rhombohedral CoZrF6 (R-3): theory against experiment

### Volume
| source | value | notes |
|---|---|---|
| r2SCAN+U | 15.08 Å³/atom | calculated |
| r2SCAN meta-GGA | 14.97 Å³/atom | calculated |
| experiment | 15.07 Å³/atom | diffraction |